DFT-HSE06 gives orthorhombic Ra₂CdO₃ (space group No. 71) a computed least direct gap of 1.81 eV and a computed band gap with spin-orbit coupling of 1.55 eV. DFT-HSE06 gives rhombohedral YScN₂ (space group No. 166) a computed least direct gap of 1.70 eV and a computed band gap with spin-orbit coupling of 0.93 eV. DFT-HSE06 predicts that monoclinic Mg₂P₂Se₆ (space group No. 12) has a computed least direct gap of 3.03 eV, a computed band gap with spin-orbit coupling of 3.02 eV, a density of 3.61 g/cm³ and an energy above competing phases of -94 meV/atom. DFT-HSE06 predicts that orthorhombic CaZnO₂ (space group No. 62) has a computed least direct gap of 3.77 eV. r2SCAN+rVV10 gives tetragonal CaO₂ (space group No. 139) a computed least direct gap of 3.61 eV. r2SCAN+U gives triclinic CuV₂O₆ (space group No. 2) a computed least direct gap of 1.59 eV. DFT-HSE06 gives alpha-GeSe (space group No. 62) a computed least direct gap of 0.37 eV. In experiments on it, the smallest direct gap is 1.15 eV (single crystal, room-temperature absorption). DFT-HSE06 gives HgCdTeSe (space group R3m) a computed least direct gap of 0.40 eV.